[HSE06] tetragonal KTaSiO5 (P41): calculated minimum vertical gap between the valence and conduction bands = 5.71 eV, calculated SOC-corrected band gap = 5.62 eV
[HSE06] orthorhombic LuOAt (Pmmn): calculated minimum vertical gap between the valence and conduction bands = 3.52 eV
[HSE06] cubic Rb2Pt (Fm-3m): calculated minimum vertical gap between the valence and conduction bands = 2.36 eV
[r²SCAN] LiScP2O7 (P21): calculated minimum vertical gap between the valence and conduction bands = 5.66 eV
[HSE06] R-niobium(V) oxide: calculated minimum vertical gap between the valence and conduction bands = 4.44 eV; vs experiment: Nb2O5 (orthorhombic, Pbam): band gap 3.5 eV
[HSE06] orthorhombic SrAg2GeSe4 (I222): calculated minimum vertical gap between the valence and conduction bands = 0.76 eV
[r²SCAN] FrB3O5 (P41): calculated minimum vertical gap between the valence and conduction bands = 4.77 eV
[r2SCANh] monoclinic SrHgSeS (Cm): calculated minimum vertical gap between the valence and conduction bands = 3.11 eV, volumetric mass density = 5.35 g/cc
[HSE06] hexagonal Ba2AgAuP2 (P-6m2): calculated minimum vertical gap between the valence and conduction bands = 0.12 eV
[HSE06] GeH2·NH3·H2O (P21): calculated minimum vertical gap between the valence and conduction bands = 3.80 eV
[HSE06] trigonal RbAu3Se2 (P-3m1): calculated minimum vertical gap between the valence and conduction bands = 2.55 eV
[HSE06] InO(OH) (Cmc21): calculated minimum vertical gap between the valence and conduction bands = 3.68 eV; vs experiment: InO(OH) (Pmn21): optical gap 3.7 eV (at an unstated temperature, by diffuse reflectance, on a powder)
[r2SCAN+D4] orthorhombic zirconium tetrachloride (Fdd2): calculated minimum vertical gap between the valence and conduction bands = 3.60 eV
[r²SCAN] orthorhombic bismuth oxysulfide (Pnnm): calculated minimum vertical gap between the valence and conduction bands = 1.64 eV
[HSE06] rhombohedral BiAlBr6 (R3): calculated minimum vertical gap between the valence and conduction bands = 4.14 eV
[HSE06] Cu2MoSe4 (I-42m): calculated minimum vertical gap between the valence and conduction bands = 1.78 eV